{"compound": "InCrO3", "space_group": "R-3, #148", "system": "neutral In-on-Cr antisite defect (InCr), 40 atoms per supercell", "method": "HSE06", "computed largest energy gap near the Fermi level [eV]": 3.357, "computed energy gap between occupied and unoccupied states [eV]": 3.357, "cell spin magnetic moment [μ_B]": 21, "largest local spin magnetic moment μ_spin [μ_B]": 2.883}
{"compound": "4H-ZnS", "space_group": "P63mc", "system": "Co substituting for Zn (site 2 of 2), 1 in 16", "method": "PBEsol", "computed largest energy gap near the Fermi level [eV]": 0.654, "computed energy gap between occupied and unoccupied states [eV]": 0.654, "experiment": "undoped ZnS (4H, P63mc): band gap = 3.85 eV"}
{"compound": "MgAl2O4", "space_group": "Cmcm, #63", "system": "W at the Mg position (WMg), site fraction 1/6", "method": "HSE06", "computed largest energy gap near the Fermi level [eV]": 4.003, "computed energy gap between occupied and unoccupied states [eV]": 1.900, "cell spin magnetic moment [μ_B]": 2, "largest local spin magnetic moment μ_spin [μ_B]": 1.117}
{"compound": "Cd2Zn2Se3Te", "space_group": "Pm, #6", "system": "neutral Te-on-Zn antisite defect (TeZn) (site 2 of 4), 32 atoms per supercell", "method": "HSE06", "computed largest energy gap near the Fermi level [eV]": 0.812, "computed energy gap between occupied and unoccupied states [eV]": 0.812}
{"compound": "CdZn4Te5", "space_group": "Cm, #8", "method": "GW (G₀W₀@PBEsol)", "computed largest energy gap near the Fermi level [eV]": 1.742, "computed energy gap between occupied and unoccupied states [eV]": 1.742}
{"compound": "SrCu2O2", "space_group": "I41/amd", "method": "r2SCAN+rVV10", "computed largest energy gap near the Fermi level [eV]": 2.020, "computed energy gap between occupied and unoccupied states [eV]": 2.020, "experiment": "band gap = 3.3 eV"}
{"compound": "InGa4N5", "space_group": "Imm2, #44", "system": "Si at the N position (SiN) (next to 2 Ga and 2 In), site fraction 1/15", "method": "HSE06", "computed largest energy gap near the Fermi level [eV]": 0.622, "computed energy gap between occupied and unoccupied states [eV]": 0.622, "cell spin magnetic moment [μ_B]": 1, "largest local spin magnetic moment μ_spin [μ_B]": 0.234, "experiment": "In0.20Ga0.80N (alloy, P63mc): band gap = 2.4 eV (film, 298 K, n-type, corrected for Fermi energy using interpolated electron mass, resonant Raman scattering)"}
{"compound": "HMnOCl", "space_group": "Cmc21, #36", "system": "neutral Mn vacancy defect (VMn), 32 atoms per supercell", "method": "HISS", "computed largest energy gap near the Fermi level [eV]": 1.980, "computed energy gap between occupied and unoccupied states [eV]": 1.966, "cell spin magnetic moment [μ_B]": 5, "largest local spin magnetic moment μ_spin [μ_B]": 4.475}
{"compound": "Ge4SSe2Te", "system": "Sb at the Se position (SbSe) (site 1 of 2) in a sheet, site fraction 1/8", "method": "HSE06", "computed largest energy gap near the Fermi level [eV]": 0.816, "computed energy gap between occupied and unoccupied states [eV]": 0.000}
{"compound": "Rb4KF5", "space_group": "Immm, #71", "method": "HSE06", "computed largest energy gap near the Fermi level [eV]": 7.721, "computed energy gap between occupied and unoccupied states [eV]": 7.721}
{"compound": "keatite (SiO2)", "method": "DD-r2SCANH", "computed largest energy gap near the Fermi level [eV]": 10.46, "computed energy gap between occupied and unoccupied states [eV]": 10.46, "experiment": "SiO2 (amorphous): band gap = 8.8 eV (photoconductivity threshold taken as the gap)"}
{"compound": "AgGa2S3I", "space_group": "Cm", "system": "Se substituting for S (next to 2 Ag and 2 Ga), 1 in 15", "method": "AM05", "computed largest energy gap near the Fermi level [eV]": 0.964, "computed energy gap between occupied and unoccupied states [eV]": 0.964}
{"compound": "SnS", "space_group": "P4/m", "method": "rVV10", "computed largest energy gap near the Fermi level [eV]": 0.371, "computed energy gap between occupied and unoccupied states [eV]": 0.371, "experiment": "SnS (alpha-SnS, orthorhombic Pnma): band gap = 1.05 eV"}
{"compound": "BaMo6Te6", "space_group": "P-6, #174", "system": "Sn at the Mo position (SnMo) (site 1 of 2), site fraction 1/12", "method": "TM", "computed largest energy gap near the Fermi level [eV]": 0.217, "computed energy gap between occupied and unoccupied states [eV]": 0.217}
{"compound": "CaV2O5", "space_group": "P21/m, #11", "system": "Se at the O position (Se_O) (next to 3 V), site fraction 1/20", "method": "HSE06", "computed largest energy gap near the Fermi level [eV]": 3.160, "computed energy gap between occupied and unoccupied states [eV]": 3.160, "cell spin magnetic moment [μ_B]": 0.000, "largest local spin magnetic moment μ_spin [μ_B]": 0.779}
{"compound": "Cu2ZnSiSe2Te2", "space_group": "Fmm2, #42", "system": "neutral Te-on-Si antisite defect (TeSi), 32 atoms per supercell", "method": "r²SCAN", "computed largest energy gap near the Fermi level [eV]": 0.337, "computed energy gap between occupied and unoccupied states [eV]": 0.337}
{"compound": "Cd4HgZnS6", "space_group": "P3m1, #156", "system": "neutral S vacancy defect (VS) (site 2 of 6), 36 atoms per supercell", "method": "LDA", "computed largest energy gap near the Fermi level [eV]": 0.600, "computed energy gap between occupied and unoccupied states [eV]": 0.600}
{"compound": "HfGeO4", "space_group": "I41/a", "method": "HSE06", "computed largest energy gap near the Fermi level [eV]": 6.230, "computed energy gap between occupied and unoccupied states [eV]": 6.230}
{"compound": "Mg2MnCl6", "system": "S at the Cl position (SCl) (next to 1 Mg and 2 Mn) in a sheet, site fraction 1/18", "method": "PBEsol", "computed largest energy gap near the Fermi level [eV]": 0.837}
{"compound": "In3Ga4P4As3", "space_group": "R3m, #160", "method": "HISS", "computed largest energy gap near the Fermi level [eV]": 1.228, "computed energy gap between occupied and unoccupied states [eV]": 1.228}
{"compound": "chalcopyrite CuGaTe2", "space_group": "I-42d, #122", "system": "Zn at the Ga position (ZnGa), site fraction 1/8", "method": "HSE06", "computed largest energy gap near the Fermi level [eV]": 1.324, "computed energy gap between occupied and unoccupied states [eV]": 0.000, "experiment": "undoped CuGaTe2 (I-42d): band gap = 1.24 eV (at about 300 K)"}
{"compound": "double perovskite Sr2AlNbO6", "system": "As at the Nb position (AsNb), site fraction 1/4", "method": "HISS", "computed largest energy gap near the Fermi level [eV]": 5.466, "computed energy gap between occupied and unoccupied states [eV]": 5.466}
{"compound": "In2GaAl3P6", "space_group": "P3m1, #156", "system": "neutral P vacancy defect (VP) (site 1 of 6), 36 atoms per supercell", "method": "CAM-B3LYP", "remark": "doubtful", "computed largest energy gap near the Fermi level [eV]": 0.967, "cell spin magnetic moment [μ_B]": 1}
{"compound": "GeBi4Te7", "space_group": "P-3m1, #164", "system": "Au at the Bi position (AuBi) (site 2 of 2), site fraction 1/12", "method": "BEEF-vdW", "computed largest energy gap near the Fermi level [eV]": 0.349, "computed energy gap between occupied and unoccupied states [eV]": 0.085, "experiment": "undoped GeBi4Te7 (P-3m1): band gap = 0.21 eV (powder, temperature dependence of resistivity in the intrinsic region)"}
{"compound": "Ga2S3", "space_group": "I41md, #109", "system": "Al at the Ga position (AlGa), site fraction 1/16", "method": "HSE06", "computed largest energy gap near the Fermi level [eV]": 3.673, "computed energy gap between occupied and unoccupied states [eV]": 3.673, "experiment": "undoped Ga2S3 (Cc): band gap = 3.2 eV"}
{"compound": "LiTaO3", "space_group": "P-1", "method": "HSE06", "computed largest energy gap near the Fermi level [eV]": 5.952, "computed energy gap between occupied and unoccupied states [eV]": 5.952, "experiment": "LiTaO3 (R3c): band gap = 4.64 eV (optical absorption edge)"}
{"compound": "stannite Cu2CdSiTe4", "space_group": "I-42m", "method": "HSE06", "computed largest energy gap near the Fermi level [eV]": 1.349, "computed energy gap between occupied and unoccupied states [eV]": 1.349}
{"compound": "HNiOF", "space_group": "R3m", "system": "neutral Ni vacancy, 28-atom cell", "method": "DD-PBE0", "computed largest energy gap near the Fermi level [eV]": 3.507, "computed energy gap between occupied and unoccupied states [eV]": 1.080, "cell spin magnetic moment [μ_B]": 10, "largest local spin magnetic moment μ_spin [μ_B]": 1.689}
{"compound": "Sb2AsSe2", "space_group": "C2/m, #12", "method": "HSEsol", "computed largest energy gap near the Fermi level [eV]": 0.260, "computed energy gap between occupied and unoccupied states [eV]": 0.260}
{"compound": "Ba2SiS4", "space_group": "P21/m, #11", "system": "neutral S-on-Si antisite defect (SSi), 28 atoms per supercell", "method": "r2SCANh", "computed largest energy gap near the Fermi level [eV]": 2.047, "computed energy gap between occupied and unoccupied states [eV]": 2.047}
{"compound": "Pb7S4Se3", "space_group": "Cm, #8", "system": "neutral Se vacancy defect (VSe) (site 2 of 3), 42 atoms per supercell", "method": "HSE06", "computed largest energy gap near the Fermi level [eV]": 0.540, "computed energy gap between occupied and unoccupied states [eV]": 0.540}
{"compound": "chalcopyrite CdSnP2", "system": "As at the P position (AsP), site fraction 1/16", "method": "LC-ωPBE", "computed largest energy gap near the Fermi level [eV]": 5.946, "computed energy gap between occupied and unoccupied states [eV]": 5.946, "experiment": "undoped CdSnP2 (I-42d): band gap = 1.16 eV (300 K, reflectance spectra)"}